Task: estimate the HISS+SOC result for Ti2Ru3Sn (P-3m1) (on the lattice of Sc2Ru3Sn).
Answer: calculated energy band gap 1.37 eV

Task: estimate the DFT (LDA) result for VNi<sub>5</sub> (C2/m, monoclinic) (under uniaxial strain of +0.5% in the [001] direction).
Answer: calculated energy band gap 0.00 eV

Task: estimate the hybrid DFT (HSE06) result for LaScGa4 (P6/mmm).
Answer: calculated energy band gap 0.00 eV

Q: What does DFT (r2SCAN) give for Ti<sub>6</sub>Zn<sub>2</sub>C (P-62m, hexagonal)?
A: The calculated energy band gap is 0.00 eV.

Task: estimate the DFT-PBEsol result for TaRhCu<sub>2</sub> (I-4m2, tetragonal).
Answer: calculated energy band gap 0.00 eV

Q: What does MVS give for PtAgCu<sub>2</sub> (I4/mmm, tetragonal)?
A: The calculated energy band gap is 0.00 eV.

Q: What does r2SCAN+D3(BJ) give for BaVZnF6 (P312)?
A: The calculated energy band gap is 1.25 eV.

Q: What does DFT (LDA) give for Cs<sub>2</sub>KOI (P4/mmm, tetragonal)?
A: The calculated energy band gap is 0.32 eV.

Q: What does r2SCAN0 give for Mo<sub>3</sub>S<sub>2</sub>Se<sub>3</sub>Te (Cm, monoclinic)?
A: The calculated energy band gap is 2.02 eV.

When unstrained WO3 (P21/c) is measured, the band gap is 2.75 eV (crystalline).
Task: estimate the DFT-PBEsol result for tetragonal tungstia (P4/nmm, tetragonal) (-1.2% equibiaxial strain in (100)).
Answer: calculated energy band gap 0.56 eV

Q: What does hybrid DFT (HSE06) give for Cs<sub>2</sub>HgClBr<sub>3</sub> (Immm, orthorhombic) (+0.5% equibiaxial strain in (100))?
A: The calculated energy band gap is 2.18 eV.

Task: estimate the hybrid DFT (HSE06) result for Sc<sub>3</sub>Co (P6<sub>3</sub>/mmc, hexagonal) (remark: doubtful: it relaxed to a cell whose proportions differ from the given one's by over 8%).
Answer: calculated energy band gap 0.00 eV

Q: What does hybrid DFT (HSE06) give for YCo<sub>2</sub>BSi (I4mm, tetragonal) (keeping the ScCo<sub>2</sub>BSi lattice)?
A: The calculated energy band gap is 0.00 eV.

Q: What does HSEsol give for Sc<sub>7</sub>AlN<sub>8</sub> (I4/mmm, tetragonal)?
A: The calculated energy band gap is 0.98 eV.

Q: What does DD-r2SCANH give for LaBiO<sub>4</sub> (I4<sub>1</sub>/a, tetragonal) (keeping the LaSbO<sub>4</sub> lattice)?
A: The calculated energy band gap is 3.40 eV.

Q: What does DFT (LDA) give for Sc<sub>3</sub>Au<sub>2</sub>Zn (P4/mmm, tetragonal)?
A: The calculated energy band gap is 0.00 eV.

Task: estimate the SG4 result for Sc<sub>3</sub>ZrCu<sub>2</sub> (P4/mmm, tetragonal).
Answer: calculated energy band gap 0.00 eV

Task: estimate the r2SCANh result for CsAt (Pm-3m).
Answer: calculated energy band gap 4.01 eV

Q: What does HSE06+D3(BJ) give for Te<sub>4</sub>As<sub>3</sub>PI<sub>4</sub> (P3m1, trigonal) (under uniaxial strain of +0.8% in the [1-100] direction)?
A: The calculated energy band gap is 1.34 eV.

Experimentally, unstrained ZnSnO3 (R3c) has a band gap of 3.4 eV.
Q: What does PBE0-1/3 give for ZnSnO3 (R3c) (on the lattice of CdSnO3)?
A: The calculated energy band gap is 3.77 eV.

Experimentally, ZnSe (P63mc) has a band gap of 2.87 eV (at 15 K, by transmission spectroscopy, on a single crystal).
Task: estimate the DFT-PBEsol result for wurtzite zinc monoselenide (P6<sub>3</sub>mc, hexagonal).
Answer: calculated energy band gap 1.28 eV

Q: What does MGGAC give for HfCuSi<sub>2</sub> (P4/nmm, tetragonal) (-2.4% equibiaxial strain in (001))?
A: The calculated energy band gap is 0.00 eV.

Q: What does HSE12 give for K<sub>2</sub>Sn<sub>2</sub>PSb (P3m1, trigonal)?
A: The calculated energy band gap is 0.83 eV.

Q: What does vdW-DF-cx give for MgNaAgSnS<sub>4</sub> (I-4, tetragonal)?
A: The calculated energy band gap is 1.30 eV.

Task: estimate the hybrid DFT (HSE06) result for CaAl<sub>2</sub>Te<sub>4</sub> (I422, tetragonal).
Answer: calculated energy band gap 2.09 eV

Experimentally, ZnO0.5S0.5 (alloy) has a band gap of 2.6 eV (film).
Task: estimate the hybrid DFT (HSE06) result for Zn<sub>2</sub>SO (Pm, monoclinic).
Answer: calculated energy band gap 2.17 eV

Experiment gives BaSbO3 (breathing-distorted cubic perovskite, Fm-3m) a smallest direct gap of 2.54 eV (powder, 300 K, diffuse reflectance spectroscopy).
Q: What does hybrid DFT (HSE06) give for BaSbO<sub>3</sub> (R-3, rhombohedral) (remark: doubtful: two programs disagree under PBEsol)?
A: The calculated energy band gap is 1.65 eV.

In the lab, unstrained AlPO4 (phase not stated) shows an optical gap of 8.1 eV.
Task: estimate the DFT (r2SCAN) result for cristobalite-type aluminium orthophosphate (I-4, tetragonal) (under uniaxial strain of +0.75% in the [100] direction).
Answer: calculated energy band gap 6.46 eV

Task: estimate the HSE12s result for Y2Pt2Sn (Immm).
Answer: calculated energy band gap 0.00 eV

Q: What does SCAN+rVV10 give for LiGaSi<sub>2</sub>O<sub>6</sub> (C222, orthorhombic)?
A: The calculated energy band gap is 4.95 eV.

Task: estimate the rev-vdW-DF2 result for Cd4MgS4Se (R3m) (+0.8% biaxial strain in the (11-20) plane).
Answer: calculated energy band gap 0.70 eV

Q: What does rev-vdW-DF2 give for Al<sub>3</sub>B<sub>2</sub>As<sub>5</sub> (Imm2, orthorhombic) (+3% equibiaxial strain in (100))?
A: The calculated energy band gap is 0.53 eV.